How well do first-principles methods describe Pr2Co2Al (C2/c)?

Volume: calculated: PBE 20.3 Å³/atom; r2SCAN 20.71 Å³/atom | lab: 20.27 Å³/atom (diffraction)